## Zn3Se2Te (space group I-4m2)
HSE results
lattice constant a: 4.141 Å
lattice constant c: 17.49 Å
density: 5.334 g/cm³
mean distance to the nearest neighbour: 2.512 Å
shortest distance from Se to its first shell of neighbours: 2.489 Å
longest distance from Se to its first shell of neighbours: 2.492 Å

## Ag2AsGaSe4 (space group I-4)
HSE results
lattice constant a: 6.073 Å
lattice constant c: 11.55 Å
density: 5.271 g/cm³
mean distance to the nearest neighbour: 2.510 Å

## Ni2Pd3PtSi3 (space group Amm2), -0.75% biaxial strain in the (001) plane
r²SCAN results
lattice constant a: 3.548 Å
lattice constant b: 10.47 Å
lattice constant c: 6.350 Å
density: 10.08 g/cm³
mean distance to the nearest neighbour: 2.354 Å
shortest distance from Pd to its first shell of neighbours: 2.399 Å

## SiTi3 (space group Fm-3m)
r²SCAN results
lattice constant a: 6.277 Å
density: 4.612 g/cm³
mean distance to the nearest neighbour: 2.718 Å

## Ag2InLa4Rh (space group R-3m), +2% biaxial strain in the (0001) plane
r²SCAN results
lattice constant a: 5.497 Å
lattice constant c: 25.45 Å
density: 7.399 g/cm³
mean distance to the nearest neighbour: 3.097 Å
shortest distance from Ag to its first shell of neighbours: 3.191 Å
longest distance from Ag to its first shell of neighbours: 4.023 Å

## Na2O4ScTi (space group P2/m), +0.8% biaxial strain in the (001) plane
r²SCAN results
lattice constant a: 5.419 Å
lattice constant b: 3.114 Å
lattice constant c: 5.666 Å
density: 3.718 g/cm³
mean distance to the nearest neighbour: 2.174 Å
shortest distance from Ti to its first shell of neighbours: 2.095 Å

## P14SnZn (space group Pnma), +3% uniaxial strain along [010]
HSE results
lattice constant a: 12.94 Å
lattice constant b: 10.09 Å
lattice constant c: 10.55 Å
density: 2.978 g/cm³
mean distance to the nearest neighbour: 2.250 Å
shortest distance from Zn to its first shell of neighbours: 2.451 Å

## COS (space group R3m), at 3 GPa
HSE06+D3 results
lattice constant a: 5.687 Å
lattice constant c: 5.603 Å
density: 1.907 g/cm³
mean distance to the nearest neighbour: 1.288 Å
shortest distance from O to its first shell of neighbours: 1.161 Å
longest distance from O to its first shell of neighbours: 1.161 Å
experiment: COS (F0_2, R3m) at ambient pressure: a = 6.21, c = 5.87 Å (below 135 K)

## tantalum(IV) telluride (space group R3m), at 6 GPa
r2SCAN+D3(BJ) results
lattice constant a: 3.584 Å
lattice constant c: 19.56 Å
density: 9.984 g/cm³
mean distance to the nearest neighbour: 2.752 Å
mean distance from the Te site to its 3 nearest neighbours: 2.753 Å
experiment: TaTe2 (monoclinic, C2/m) at ambient pressure: density = 9.4 g/cm³ (298 K)

## Sc9Al3N2 (space group P-3m1), +3% biaxial strain in the (0001) plane
r²SCAN results
lattice constant a: 6.447 Å
lattice constant c: 7.595 Å
density: 3.119 g/cm³
mean distance to the nearest neighbour: 2.413 Å
shortest distance from Sc to its first shell of neighbours: 2.210 Å
longest distance from Sc to its first shell of neighbours: 2.237 Å

## Sn5S7 (space group P-3m1)
r2SCAN+rVV10 results
lattice constant a: 3.871 Å
lattice constant c: 21.46 Å
density: 4.876 g/cm³
mean distance to the nearest neighbour: 2.665 Å
shortest distance from Sn to its first shell of neighbours: 2.609 Å
longest distance from Sn to its first shell of neighbours: 2.929 Å

## Rh5Ni2 (space group I4/mmm), at 8 GPa
GGA-PBEsol results
lattice constant a: 2.636 Å
lattice constant c: 24.78 Å
density: 12.19 g/cm³
mean distance to the nearest neighbour: 2.533 Å
shortest distance from Rh to its first shell of neighbours: 2.515 Å
longest distance from Rh to its first shell of neighbours: 2.652 Å

## bismuth triselenide (space group C2/m), at 2 GPa
HSE06+D3 results
lattice constant a: 14.63 Å
lattice constant b: 3.987 Å
lattice constant c: 9.193 Å
density: 8.124 g/cm³
mean distance to the nearest neighbour: 2.722 Å
shortest distance from Bi to its first shell of neighbours: 2.713 Å
experiment: Bi2Se3 (R-3m) at ambient pressure: density = 7.51 g/cm³ (298 K)

## B3CNi8 (space group P422), +1.2% biaxial strain in the (110) plane
r²SCAN results
lattice constant a: 4.894 Å
lattice constant c: 4.321 Å
density: 8.250 g/cm³
mean distance to the nearest neighbour: 2.095 Å
shortest distance from B to its first shell of neighbours: 2.083 Å
longest distance from B to its first shell of neighbours: 2.161 Å

## Hg2S7Zn5 (space group I-4m2), -3% biaxial strain in the (001) plane
HSE results
lattice constant a: 3.799 Å
lattice constant c: 40.76 Å
density: 5.378 g/cm³
mean distance to the nearest neighbour: 2.380 Å
shortest distance from S to its first shell of neighbours: 2.335 Å
longest distance from S to its first shell of neighbours: 2.532 Å

## Cd4HgO5 (space group C2/m), +3.6% biaxial strain in the (001) plane
r²SCAN results
lattice constant a: 11.57 Å
lattice constant b: 3.483 Å
lattice constant c: 8.163 Å
density: 8.729 g/cm³
mean distance to the nearest neighbour: 2.291 Å
shortest distance from Hg to its first shell of neighbours: 2.294 Å

## C4H5BrClN3 (space group P-1), at 1.5 GPa
r2SCAN+D3(BJ) results
lattice constant a: 5.766 Å
lattice constant b: 6.903 Å
lattice constant c: 8.075 Å
density: 2.304 g/cm³
mean distance to the nearest neighbour: 1.238 Å
shortest distance from Br to its first shell of neighbours: 1.879 Å

## BaLi2SSe2SiTe (space group Cm)
HSE results
lattice constant a: 8.626 Å
lattice constant b: 9.672 Å
lattice constant c: 6.429 Å
density: 3.966 g/cm³
mean distance to the nearest neighbour: 2.430 Å
β of the conventional cell: 129.1 °

## CoGa4Mn3 (space group P4/mmm), -1% biaxial strain in the (110) plane
GGA-PBEsol results
lattice constant a: 2.723 Å
lattice constant c: 13.48 Å
density: 8.355 g/cm³
mean distance to the nearest neighbour: 2.527 Å
shortest distance from Ga to its first shell of neighbours: 2.445 Å
longest distance from Ga to its first shell of neighbours: 2.723 Å

## Al2LaSi2 (space group P-3m1)
r²SCAN results
lattice constant a: 4.224 Å
lattice constant c: 7.033 Å
density: 3.805 g/cm³
mean distance to the nearest neighbour: 2.639 Å

## Co2IrNi8 (space group C2/m), -3% uniaxial strain along [010]
GGA-PBEsol results
lattice constant a: 12.82 Å
lattice constant b: 3.388 Å
lattice constant c: 5.612 Å
density: 11.00 g/cm³
mean distance to the nearest neighbour: 2.431 Å
shortest distance from Ni to its first shell of neighbours: 2.420 Å

## Ca4FeNi2C5 (space group C2/m)
GGA-PBEsol results
remark: not the ground state
lattice constant a: 10.98 Å
lattice constant b: 3.734 Å
lattice constant c: 9.705 Å
density: 3.561 g/cm³
mean distance to the nearest neighbour: 1.881 Å
β of the conventional cell: 112.7 °

## CSi4 (space group Imm2), +3% biaxial strain in the (001) plane
r²SCAN results
lattice constant a: 3.605 Å
lattice constant b: 18.16 Å
lattice constant c: 4.937 Å
density: 2.556 g/cm³
mean distance to the nearest neighbour: 2.076 Å
shortest distance from C to its first shell of neighbours: 1.931 Å

## C34H20F4O2 (space group P-1), at 1.5 GPa
r2SCAN+D3(BJ) results
lattice constant a: 5.900 Å
lattice constant b: 8.922 Å
lattice constant c: 11.30 Å
density: 1.662 g/cm³
mean distance to the nearest neighbour: 1.175 Å
shortest distance from C to its first shell of neighbours: 1.076 Å
experiment: C34H20F4O2 (P-1): a = 6.081, b = 9.267 Å (single crystal, 93.1 K, single-crystal X-ray diffraction, on the paper's own axes)

## Ca2Ga4Sr (space group Immm)
GGA-PBEsol results
lattice constant a: 4.228 Å
lattice constant b: 4.544 Å
lattice constant c: 18.54 Å
density: 4.164 g/cm³
mean distance to the nearest neighbour: 2.814 Å

## V3PbC (space group Cmcm)
r²SCAN results
lattice constant a: 3.132 Å
lattice constant b: 11.62 Å
lattice constant c: 7.877 Å
density: 8.621 g/cm³
mean distance to the nearest neighbour: 2.180 Å
shortest distance from C to its first shell of neighbours: 1.996 Å

## CoK5O2Se (space group P4/mmm)
GGA-PBEsol results
lattice constant a: 5.274 Å
lattice constant c: 8.664 Å
density: 2.518 g/cm³
mean distance to the nearest neighbour: 2.433 Å

## Ag2BaGeSSe3 (space group Cm)
HSE results
lattice constant a: 8.427 Å
lattice constant b: 10.04 Å
lattice constant c: 6.493 Å
density: 5.477 g/cm³
mean distance to the nearest neighbour: 2.508 Å
β of the conventional cell: 129.9 °

## TiRuAl (space group Amm2), -1.5% uniaxial strain along [001]
r²SCAN results
lattice constant a: 8.039 Å
lattice constant b: 5.247 Å
lattice constant c: 8.686 Å
density: 6.379 g/cm³
mean distance to the nearest neighbour: 2.577 Å
shortest distance from Ti to its first shell of neighbours: 2.705 Å

## Ba3Fe2Se9Sr (space group P3m1), at 1.5 GPa
r²SCAN results
remark: not the ground state
lattice constant a: 6.766 Å
lattice constant c: 10.78 Å
density: 5.135 g/cm³
mean distance to the nearest neighbour: 2.660 Å
shortest distance from Ba to its first shell of neighbours: 3.283 Å
longest distance from Ba to its first shell of neighbours: 3.668 Å

## ethanedinitrile (space group Pbca)
HSE06+D3 results
lattice constant a: 6.135 Å
lattice constant b: 7.167 Å
lattice constant c: 6.337 Å
density: 1.240 g/cm³
mean distance to the nearest neighbour: 1.153 Å
shortest distance from N to its first shell of neighbours: 1.153 Å

## Se4Sn3 (space group C2/m)
r²SCAN results
lattice constant a: 15.50 Å
lattice constant b: 4.029 Å
lattice constant c: 6.997 Å
density: 5.688 g/cm³
mean distance to the nearest neighbour: 2.816 Å
β of the conventional cell: 116.1 °